First-principles data

According to r2SCAN+rVV10, h-BN (uniaxially strained by +2% along [0001]) (remark: doubtful) has a hole effective mass (harmonic mean over directions) of 1.048 m0.
At the LDA level, Pb2SnTiO6 (space group Fm-3m) shows a calculated bandgap of 2.61 eV.
At the PBE level, Ir2Pd4Ge2Si (space group #6) shows a ρ of 11.85 g/cm^3, an average nearest-neighbour interatomic distance of 2.435 Å, a lattice parameter along the a axis of 6.123 Å, a cell parameter along the b axis of 3.807 Å, a lattice parameter c of 6.397 Å and a β angle of the conventional unit cell of 112.5 degrees.
According to revPBE, InGaNAs (space group R3m) has a volume per atom of 20.2 Å³ per atom.
According to PBEsol, CoAl (space group Cm) (-1% biaxial strain in the (010) plane) has a volume per atom of 11.7 Å³ per atom.
At the MACE-MPA-0 (machine-learned potential) level, Ni3Ru4 (space group #139) shows a ΔEf of 0.12 eV per atom.
At the PBEsol level, AgCuS (space group #129) (under biaxial strain of +3.6% in the (100) plane) (remark: doubtful) shows a mean density of states in a window of roughly ±0.2 eV centred on EF of 0.090 states/eV per atom.
At the WC level, ordered Ge0.5Si0.5O2 (space group #20) (with the lattice vectors of SnSiO4) shows a me* of 0.57 m0.
According to PBE, Cr3Si-type Nb3Pt has a min. optical phonon freq. at Γ (imag. as negative) of 67.48 1/cm.
According to PBEsol, Al6NP5 (space group C222) has a ΔEf of -0.65 eV per atom.
At the PBE level, ordered Mg0.5Zn0.5S0.5Se0.5 (space group #156) (remark: without LO-TO splitting) shows a highest phonon wavenumber at q = 0 (without LO–TO splitting) of 334 1/cm.
At the PBE level, NbTiAlC (space group P-6m2) (remark: doubtful: it includes the strain energy of another functional's geometry) shows a ΔE vs. P-3m1 order of -22.70 meV per atom.
According to PBEsol, Zn3InAlO6 (space group #160) has a lattice parameter along the a axis of 3.253 Å, a lattice parameter c of 41.37 Å, a ρ of 5.700 g/cm^3, an average nearest-neighbour interatomic distance of 1.953 Å, a minimum distance from Zn to its nearest neighbors of 1.955 Å and a distance from Zn to its farthest first-shell neighbor of 1.987 Å.
According to r2SCAN, Cd2HgS3 (space group I-4m2) (+2% biaxial strain in the (001) plane, other dimensions held) has an average nearest-neighbour interatomic distance of 2.585 Å, a minimum distance from Cd to its nearest neighbors of 2.581 Å and a distance from Cd to its farthest first-shell neighbor of 2.584 Å.
According to r2SCAN+rVV10, Ti2CO2 (space group #119) has a ΔEf of -2.01 eV per atom.
At the r2SCAN level, MnInF5 (space group #63) shows a magnetic moment per atom of 0.00 Bohr magnetons per atom.
At the PBEsol level, α-Ga2O3 (uniaxially strained by +2% along [0001]) shows a volume per atom of 9.8 Å³ per atom. Measurements on unstrained Ga2O3 (C2/m) find a volume of 10.44 Å³/atom (273 K, diffraction).
At the r2SCAN level, a sheet of NbSe2 (remark: without LO-TO splitting) shows a highest phonon wavenumber at q = 0 (without LO–TO splitting) of 292 1/cm.
According to MACE-MPA-0 (machine-learned potential), Y4AlN5 (space group #12) has a bulk modulus B0 of 163 GPa.
At the SevenNet-l3i5+D3(BJ) (machine-learned potential) level, AlB2N3 (space group P63/mmc) (at 1.5 GPa) (remark: without LO-TO splitting) shows a highest phonon wavenumber at q = 0 (without LO–TO splitting) of 1383 1/cm.
According to PBEsol, wurtzite GaN (space group P63mc) (+1.5% biaxial strain in the (11-20) plane) (remark: doubtful) has an out-of-plane strain normal to (11-20) of -0.910 %.
At the MACE-MPA-0 (machine-learned potential) level, Ba2PbSnO6 (space group Fm-3m) (at 6 GPa) shows a min. optical phonon freq. at Γ (imag. as negative) of -110.3 1/cm.
At the rev-vdW-DF2 level, SnTiMoSe6 (space group #8) (with the lattice vectors of SnTiMoS6) (remark: doubtful) shows a mean density of states in a window of roughly ±0.2 eV centred on EF of 0.439 states/eV per atom.
At the SCAN level, half-Heusler LuPtBi shows a mean density of states in a window of roughly ±0.2 eV centred on EF of 0.058 states/eV per atom.